Computed values

| Compound | Symmetry | Case | Method | Remark | Result | lab value |
|---|---|---|---|---|---|---|
| SnGe$_{2}$SeTe$_{2}$ | P3m1, no. 156 | - | LDA | - | C$_{13}$ 27.73 GPa; C$_{33}$ 53.63 GPa; C$_{44}$ 40.30 GPa; isotropic Poisson ratio (VRH) 0.214 | - |
| MgFeNi2C | P4/mmm | -0.5% [100] uniaxial strain | r2SCAN | - | magnetic moment per atom 0.39 Bohr magnetons per atom | - |
| FeAs2O | Pmc21 | -3.6% uniaxial strain along [100] | r²SCAN+D3(BJ) | - | highest zone-center phonon frequency of the computed cell 576.3 cm-1; largest on-site spin moment 3.154 μ_B; E(ε) − E(0) 9.948 meV atom⁻¹; longitudinal stress in uniaxial tension (+) or compression (−) -4.703 GPa | - |
| YAlO$_{3}$ | P3m1, no. 156 | (0001) biaxial strain, ε$_{∥}$ = -3%, ε$_{⊥}$ = 0 | GAM | - | calculated VBM–CBM gap 3.11 eV | - |
| MoSSe | Cm, no. 8 | - | HSE06+D3(BJ) | - | calculated VBM–CBM gap 1.17 eV | MoSSe (P3m1): optical gap 1.68 eV (film, 1 layer, photoluminescence) |
| Mn$_{2}$RuAl$_{3}$ | P4/mmm, no. 123 | - | HSE06 | doubtful | softest optical mode frequency at q = 0 (negative if unstable) 123.2 cm-1 | - |
| In$_{2}$GeTe | I-42d, no. 122 | -1.6% biaxial strain parallel to (001) | r2SCAN | - | a 6.292 Å; c lattice constant 13.03 Å; theoretical density 5.535 g/cm³; mean nearest-neighbour (NN) spacing 2.687 Å; shortest In–neighbor distance in the first coordination shell 2.607 Å; d$_{max}$ from In to its first coordination shell 2.927 Å | - |
| SnGeSi$_{2}$O$_{8}$ | Immm, no. 71 | - | PBEsol | - | harmonic mean of the directional hole effective masses 1.311 m0; Voigt–Reuss–Hill shear modulus 140.1 GPa; Young's modulus (Voigt–Reuss–Hill average) 353.7 GPa; isotropic Poisson ratio (VRH) 0.262; polycrystalline longitudinal sound velocity 8.823 km s⁻¹ | - |
| Ca$_{2}$Pb$_{3}$O$_{8}$ | C2/m, no. 12 | P = 10 GPa | PBEsol | - | static relative permittivity 10.7 | - |
| InGa$_{3}$P$_{3}$Sb | P3m1, no. 156 | (11-20) biaxial strain, ε$_{∥}$ = +1.6%, ε$_{⊥}$ = 0 | HSEsol+SOC | doubtful: the gap is so narrow that the bands may be crossed or inverted | calculated lowest direct bandgap 0.092 eV | - |
| D019 Fe$_{3}$Ga | - | - | optB86b-vdW | - | D(E) averaged from about 0.2 eV below to about 0.2 eV above E$_{F}$ 0.798 states/eV per atom; spin polarisation near the Fermi level 14.70 %; largest on-site spin moment 2.119 μ_B | Fe3Ga (Fm-3m): ordered moment 1.7 μB (for Fe) |
| SiGe$_{3}$S$_{6}$Se$_{2}$ | P1, no. 1 | - | r2SCAN | - | harmonic mean of the directional hole effective masses 1.735 m0 | - |
| Ca$_{2}$BiSb$_{2}$ | Immm, no. 71 | - | PBEsol+D3(BJ) | - | D(E) averaged from about 0.2 eV below to about 0.2 eV above E$_{F}$ 0.394 states/eV per atom | - |
| YNiSb | F-43m, no. 216 | -1.2% biaxial strain parallel to (001) | PET-MAD-S 1.6+D3(BJ) (machine-learned potential) | - | V/N 20.4 Å³/atom | unstrained YNiSb (F-43m): volume 20.96 Å³/atom (diffraction) |
| Al$_{3}$N$_{2}$P | P3m1, no. 156 | - | RPA@r²SCAN | - | formation energy per atom -1.00 eV/atom | - |
| In2Al2P3As | P-4m2 | - | PET-OMAD-S (machine-learned potential) | - | V/N 23.4 Å³/atom | - |